First-principles data

crystal; symmetry; case; method; remark; result; measured
IrRh2Sn; I4/mmm; (100) surface, 7.9 Å film; r²SCAN; -; E_vac − EF 4.88 eV; -
wurtzite GaN; -; (10-10) facet, 13.9 Å film; MACE-MPA-0 (machine-learned potential); -; surface energy per unit area 1.50 J m-2; -
alpha-OSn; -; isolated sheet, 3 layers; optB88-vdW; -; calculated minimum vertical band gap 2.089 eV; bulk OSn (P4/nmm): smallest direct gap = 2.5 eV
ordered WS0.5Se1.5; P2_1/m, #11; -; HSE06@PBE; -; calculated minimum vertical band gap 1.611 eV; -
GeN4Si2; Pm, #6; neutral N monovacancy (site 1 of 8), 28-atom cell; GGA-PBEsol; doubtful: the moment doesn't fit the electron count, so bands are partly filled on this k-mesh; "net magnetic moment of the simulation cell (spin only) 0.874 Bohr magnetons; max. atomic spin moment ms 0.178 Bohr magnetons"; -
DyNbO4; P2/c, #13; -; GGA-PBEsol; -; mean atomic volume 12.1 Å^3/atom; -
CrPTi; P-62m, #189; Cu-for-Cr substitution, 1 in 9; GGA-PBEsol; -; density of states N(E) averaged over approximately EF ± 0.4 eV 0.575 states/eV per atom; -
CaAgAs; P63/mmc; -; r²SCAN; -; mean atomic volume 22.4 Å^3/atom; CaAgAs (P-62m): volume = 21.32 Å³/atom (diffraction)